| Crystal | Symmetry | System | Theory | Result | experiment |
|---|---|---|---|---|---|
| AlInN₄Sc₂ | P4mm | - | HISS | theoretical lowest direct band-gap energy E_dir 2.072 eV | - |
| CaCu₂P₂Sr | P-3m1 | (11-20) slab, 4.0 Å slab | HSE06 hybrid DFT | theoretical lowest direct band-gap energy E_dir 1.665 eV | - |
| AgCrFO₃ | C2/m | ultrathin sheet, thickness 1 layer | HSEsol | theoretical lowest direct band-gap energy E_dir 3.335 eV; hole conductivity effective mass (directional harmonic mean) 2.508 mₑ | - |
| CdMgTe₂ | Pmc2₁ | (110) slab, 11.9 Å slab | HSE06 hybrid DFT | theoretical lowest direct band-gap energy E_dir 2.609 eV | - |
| AlHg₂KS₄ | I222 | (001) slab, 12.7 Å slab | HSEsol+SOC | theoretical lowest direct band-gap energy E_dir 2.896 eV | - |
| STe₃Zn₄ | I-42m | (100) slab, 8.8 Å slab | PBEsol+D3 | theoretical lowest direct band-gap energy E_dir 0.929 eV | - |
| NaYSSe | R3m | (11-20) surface, 6.0 Å film | HSE06 hybrid DFT | theoretical lowest direct band-gap energy E_dir 2.480 eV | - |
| Cl₂Li | P-1 | (100) slab, 17.5 Å slab | HSE06 hybrid DFT | theoretical lowest direct band-gap energy E_dir 4.239 eV | - |
| Hf₂SSe₃ | P2₁/m | - | HSE06+D3(BJ) | theoretical lowest direct band-gap energy E_dir 1.443 eV; hole conductivity effective mass (directional harmonic mean) 0.281 mₑ | Hf2SSe3 (alloy, P-3m1): band gap 1.35 eV (300 K, optical absorption edge) |
| CoGeTe | Pbca | (001) surface, 16.5 Å film | HSE06 hybrid DFT | theoretical lowest direct band-gap energy E_dir 0.939 eV | bulk CoGeTe (orthorhombic, Pbca): band gap 0.6 eV (approximate) |
| KLiZnTe2 | C2/m | (100) surface, 12.0 Å film | HSE12 | theoretical lowest direct band-gap energy E_dir 2.641 eV | - |
| RbSnCl2I | P-1 | (110) surface, 18.4 Å film | HSE06 hybrid DFT | theoretical lowest direct band-gap energy E_dir 3.448 eV | - |